Calculated properties

Formula, Space group, observed, Functional, Volume [Å³ per atom]
RhTe, #194, volume 19.51 Å³/atom (diffraction), r²SCAN, 20